We ran r2SCAN on Ca2ZnSi (space group Fm-3m) and found that its volume is 23.5 Å³ per atom. We ran PBEsol on CdP2 (space group Pna21) (at 4 GPa) and found that its volume is 21.6 Å³ per atom. In the lab, CdP2 (Pna21) at ambient pressure shows a volume of 23.07 Å³/atom (diffraction). We ran r2SCAN on Au₄Sn₂BiSb (space group I4̄m2, tetragonal) and found that its volume is 23.7 Å³ per atom. We ran rev-vdW-DF2 on PoAsBr (space group P3m1, trigonal) and found that its volume is 29.4 Å³ per atom.